DFT results

| compound | symmetry | system | theory | remark | result | experimental value |
|---|---|---|---|---|---|---|
| Ga₅CoU (113) surface | #123 | - | DFT (r2SCAN) | perhaps lowered by a distortion | surface formation energy 1.54 J/m2 | - |
| hcp Zn | P63/mmc | - | r²SCAN+rVV10 | - | net spin moment 0.00 Bohr magnetons per atom | - |
| Cd₂Yb₃As₂Se₂ | #166 | - | DFT (r2SCAN) | - | net spin moment 0.00 Bohr magnetons per atom | - |
| Sr2YTaO6 | P21/c | (100) surface | DFT (r2SCAN) | - | molecular H₂ adsorption energy (DFT, r2SCAN) -0.15 eV | - |
| KBa2PCl2 | P63/mmc | - | DFT (r2SCAN) | - | average volume per atom 34.8 Å³/atom | - |
| CoPt2Sn3Te3 | Pca21 | - | DFT (r2SCAN) | - | enthalpy of formation -0.39 eV per atom | - |
| Y2AgSiAs | R3m | - | DFT (r2SCAN) | - | average volume per atom 22.6 Å³/atom | - |
| LiPd2Al | I4/mmm | (101) surface | r²SCAN+rVV10 | - | surface formation energy 1.60 J/m2 | - |
| HfHg | P4/nmm | (001) surface | DFT (r2SCAN) | - | electron work function 4.17 eV | - |
| pentacopper silicide (Cu₅Si) | #189 | (112̄1) face | DFT (r2SCAN) | - | surface formation energy 1.48 J/m2 | - |
| Al₁₂Zn₆MnW₄V | #6 | - | vdW-DF-cx | - | net spin moment 0.00 Bohr magnetons per atom | - |
| ZnAu₆Ag₃ (001) surface | #11 | - | DFT (r2SCAN) | - | surface formation energy 1.02 J/m2 | - |
| dialuminum trisulfide (Al₂S₃) | #159 | - | vdW-DF3-opt2 | - | average volume per atom 20.0 Å³/atom | - |
| Re₂W₃Ta₂Sc₂ | #164 | - | r²SCAN+rVV10 | - | net spin moment 0.00 Bohr magnetons per atom | - |
| K2S2O7 | C2/c | - | DFT (r2SCAN) | - | enthalpy of formation -1.81 eV per atom | formation enthalpy = -1984.5 kJ/mol, or -1.8698 eV/atom (monoclinic, 298 K) |
| KCu₃Ni₃GaP₈O₂₈ | #1 | - | r²SCAN+U | - | enthalpy of formation -2.10 eV per atom | - |
| AlNaS₂ | #115 | - | hybrid DFT (HSE06) | - | computed minimum direct band gap 3.80 eV | - |
| CaNaSb | #189 | - | hybrid DFT (HSE06) | - | computed minimum direct band gap 1.51 eV; computed band gap in the presence of spin-orbit coupling 1.38 eV | - |
| pyrite-type CdS₂ | - | - | r²SCAN+rVV10 | - | average volume per atom 21.0 Å³/atom | - |
| pentaniobium trisilicide (Nb₅Si₃) | #140 | (310) face | DFT (r2SCAN) | - | surface formation energy 2.57 J/m2 | - |
| Mo₆RaO₁₂ | #1 | - | hybrid DFT (HSE06) | - | ρ_calc 7.17 g/cm³; energy above the convex hull of competing phases 42 meV/atom | - |
| cobalt(II) aluminate (CoAl₂O₄) | #227 | - | hybrid DFT (HSE06) | - | computed band-gap energy 5.10 eV | CoAl2O4 (Fd-3m): band gap = 3.9 eV (powder, nanostructure, diffuse reflectance) |
| Sn₄Cd₄AgRh₄Li₃ | #215 | - | r²SCAN+rVV10 | - | average volume per atom 16.8 Å³/atom | - |
| ScHfMo3C5 | P63mc | (10-10) surface | DFT (r2SCAN) | - | surface formation energy 2.53 J/m2 | - |
| rhombohedral CuLaO₃ (101̄4) surface | - | - | r²SCAN+U | - | surface formation energy 1.19 J/m2 | - |
| Mg4Sc5Hf3N12 | C2/m | - | DFT (r2SCAN) | - | enthalpy of formation -1.75 eV per atom | - |
| MoCaBa₂O₆ | #87 | - | hybrid DFT (HSE06) | - | computed minimum direct band gap 3.57 eV | - |
| Al₆InSb₇ | #173 | - | r²SCAN+rVV10 | - | elastic shear modulus 30 GPa; modulus of elasticity 76 GPa | - |
| Pb3CdRu4O14 | C2 | - | DFT (r2SCAN) | - | incompressibility 137 GPa | - |
| HgSiS₃ | #62 | - | DFT (r2SCAN) | - | elastic shear modulus 11 GPa; modulus of elasticity 27 GPa | - |
| BeCu₂SiTe₄ | #82 | - | r²SCAN+rVV10 | - | ρ_calc 5.67 g/cm³; energy above the convex hull of competing phases 6 meV/atom; energy of cohesion 3.57 eV per atom | - |
| Co₃MnTa₂ (101̄7) surface | #166 | - | DFT (r2SCAN) | - | surface formation energy 2.78 J/m2 | - |